{"compound": "In3Ga3As5Sb", "space_group": "Cm", "system": "+2.25% strain along [010], no Poisson relaxation", "method": "GGA-PBE", "E(ε) − E(0) [meV/atom]": 3.638, "axial stress under uniaxial loading (tensile positive) [GPa]": 2.006}
{"compound": "PbTe", "space_group": "Cmcm", "method": "MACE-MPA-0 (machine-learned potential)", "energy difference ΔE vs. the rock salt (B1) structure [meV/atom]": 30.60}
{"compound": "Sr2CoTeO6", "space_group": "I4/m", "method": "MS2", "density of electronic states g(E) within roughly 0.2 eV on either side of the Fermi level [states/eV per atom]": 0.459, "spin polarisation near the Fermi level [%]": -99.91, "largest atomic spin magnetic moment [Bohr magnetons]": 2.521, "expt.": "Sr2CoTeO6 (P21/c): ordered moment = 2.25 μB (for Co, 4 K, neutron powder diffraction)"}
{"compound": "Ga2AlN3", "space_group": "Imm2", "method": "HSE06@PBE", "calculated energy band gap [eV]": 3.56, "expt.": "Ga2AlN3 (alloy, P63mc): band gap = 4.09 eV (film, photoluminescence peak)"}
{"compound": "B2 AuZn", "space_group": "Pm-3m", "method": "PET-OMAD-S (machine-learned potential)", "remark": "without LO-TO splitting", "highest Γ-point phonon frequency [cm^-1]": 143}
{"compound": "Ba2SnTiO6", "space_group": "P4/mmm", "method": "WC", "calculated minimum direct band gap [eV]": 1.845}
{"compound": "TeO3", "space_group": "R-3c", "system": "ε_biax = -3% in the (0001) plane", "method": "GW (G₀W₀@PBE)", "calculated energy band gap [eV]": 2.82, "expt.": "unstrained TeO3 (VF3-type rhombohedral (phase I, beta-TeO3), R-3c): band gap = 3.25 eV (powder)"}
{"compound": "CuNi3", "space_group": "Pm-3m", "system": "at 2 GPa", "method": "MACE-MPA-0 (machine-learned potential)", "remark": "without LO-TO splitting", "highest Γ-point phonon frequency [cm^-1]": 269}
{"compound": "Gd2AuSn4", "space_group": "P-4m2", "system": "+2.4% uniaxial strain along [100]", "method": "SevenNet-l3i5 (machine-learned potential)", "E(ε) − E(0) [meV/atom]": 1.401, "axial stress under uniaxial loading (tensile positive) [GPa]": 0.722}
{"compound": "Pd3Au2CoSn2", "space_group": "Pmm2", "method": "GGA-PBEsol", "remark": "not the ground state", "density ρ [g/cm3]": 13.06, "mean nearest-neighbor separation [Å]": 2.780, "unit cell dimension a [Å]": 4.562, "unit-cell parameter b [Å]": 5.670, "lattice parameter c [Å]": 4.961, "⟨d⟩ from the Co site to its 12 NNs [Å]": 2.818}
{"compound": "MoReSe4", "system": "sheet", "method": "GGA-PBE", "mean nearest-neighbor separation [Å]": 2.526, "geometric thickness (center to center of the outermost atoms) [Å]": 3.576, "unit cell dimension a [Å]": 3.251, "unit-cell parameter b [Å]": 5.789, "⟨d⟩ from the Se site to its 3 NNs [Å]": 2.549}
{"compound": "Ir4CoCu4Al7", "space_group": "Cmm2", "method": "MACE-MPA-0 (machine-learned potential)", "V/N [Å³/atom]": 13.5}
{"compound": "CaMgNH", "space_group": "I-4m2", "method": "r²SCAN", "effective mass of electrons [m_0]": 0.45}
{"compound": "CoPt2Si6", "space_group": "P-3m1", "method": "GGA-PBEsol", "density ρ [g/cm3]": 7.746, "mean nearest-neighbor separation [Å]": 2.361, "unit cell dimension a [Å]": 3.924, "lattice parameter c [Å]": 9.927, "⟨d⟩ from the Pt site to its 8 NNs [Å]": 2.478}
{"compound": "Hf2TiC3", "space_group": "I4/mmm", "method": "GGA-PBE", "second-order elastic constant C33 [GPa]": 506.0, "second-order elastic constant C44 [GPa]": 163.3, "unscreened plasma energy averaged over polarisation directions [eV]": 3.172, "intraband plasma frequency ω_p (E ∥ ab) [eV]": 3.150, "Drude plasma frequency for light polarized along c [eV]": 3.217, "mean ρ_0 × λ over crystal directions [10⁻¹⁶ Ω m²]": 29.48}
{"compound": "Sn3Ge2SiN8", "space_group": "Pm", "system": "+1.5% uniaxial strain along [100], other dimensions held", "method": "RPBE", "remark": "doubtful", "directionally averaged hole effective mass (harmonic mean) [m_0]": 1.886}
{"compound": "Ba3Sn2", "space_group": "P43212", "system": "-0.5% [001] uniaxial strain", "method": "DFT-LDA", "remark": "doubtful: the k-points may have missed a band edge, or a crossing of bands", "effective mass of electrons [m_0]": 1.07}
{"compound": "VSiCSn", "space_group": "P3m1", "method": "GGA-PBE", "V/N [Å³/atom]": 18.3}
{"compound": "ordered InAs0.5P0.5", "space_group": "P-4m2", "system": "+2.4% biaxial (001) strain at constant perpendicular cell length", "method": "r²SCAN", "E(ε) − E(0) [meV/atom]": 12.82, "mean biaxial stress (tension positive) [GPa]": 2.997}
{"compound": "3C-SiC", "space_group": "F-43m", "system": "+3% shear, axes [001] and [110]", "method": "GW (G₀W₀@LDA)", "calculated minimum direct band gap [eV]": 5.470, "expt.": "unstrained SiC (cubic, F-43m): smallest direct gap = 6.0 eV (300 K)"}
{"compound": "ReFeNi2", "space_group": "Pmmm", "method": "GGA-PBEsol", "remark": "not the ground state", "density of electronic states g(E) within roughly 0.4 eV on either side of the Fermi level [states/eV per atom]": 1.131, "largest atomic spin magnetic moment [Bohr magnetons]": 2.181}
{"compound": "Ca2CdMn2O7", "space_group": "Cmcm", "method": "r²SCAN", "total magnetic moment per atom [μB/atom]": 0.50}
{"compound": "Pb2SbNbO6", "space_group": "Amm2", "method": "GGA-PBE", "effective mass of electrons [m_0]": 0.61}
{"compound": "ordered W0.75Mo0.25Si2", "space_group": "C2/m", "method": "GGA-PBE", "density of electronic states g(E) within roughly 0.4 eV on either side of the Fermi level [states/eV per atom]": 0.125}
{"compound": "BiSbTe3", "system": "sheet, +0.8% biaxial strain in its plane", "method": "PBEsol+D3", "E(ε) − E(0) [meV/atom]": 0.824, "mean normal membrane stress (tension positive) [N/m]": 0.624}
{"compound": "ordered AlP0.25As0.5Sb0.25", "space_group": "Pm", "method": "GFN1-xTB (tight binding)", "V/N [Å³/atom]": 22.3}
{"compound": "AlTaO4", "space_group": "Cmc21", "system": "ε_biax = +0.75% in the (001) plane", "method": "PET-OMat-S (machine-learned potential)", "E(ε) − E(0) [meV/atom]": 1.202, "mean biaxial stress (tension positive) [GPa]": 2.152}
{"compound": "GeSiCSn", "space_group": "Pmm2", "system": "at 10 GPa", "method": "PBEsol+D3(BJ)", "density of electronic states g(E) within roughly 0.2 eV on either side of the Fermi level [states/eV per atom]": 0.239, "mean magnitude of the group velocity on the Fermi surface [10⁵ m/s]": 8.894}
{"compound": "TiPt4Te6Se4", "space_group": "P3m1", "method": "DFT-LDA", "density of electronic states g(E) within roughly 0.4 eV on either side of the Fermi level [states/eV per atom]": 0.395}
{"compound": "NaLaHf2O6", "space_group": "Amm2", "system": "pressure: 6 GPa", "method": "HSE06@PBE", "calculated minimum direct band gap [eV]": 5.812}
{"compound": "GaAl2N3", "space_group": "Cm", "system": "-2.4% uniaxial strain along [100]", "method": "HSE06@PBE", "calculated energy band gap [eV]": 4.51, "expt.": "GaAl2N3 (alloy, P63mc): band gap = 4.87 eV (film, optical transmittance and reflectance)"}
{"compound": "FeNi", "space_group": "Pm-3m", "method": "SevenNet-0 (machine-learned potential)", "V/N [Å³/atom]": 11.5, "expt.": "FeNi (P4/mmm): volume = 11.49 Å³/atom (diffraction)"}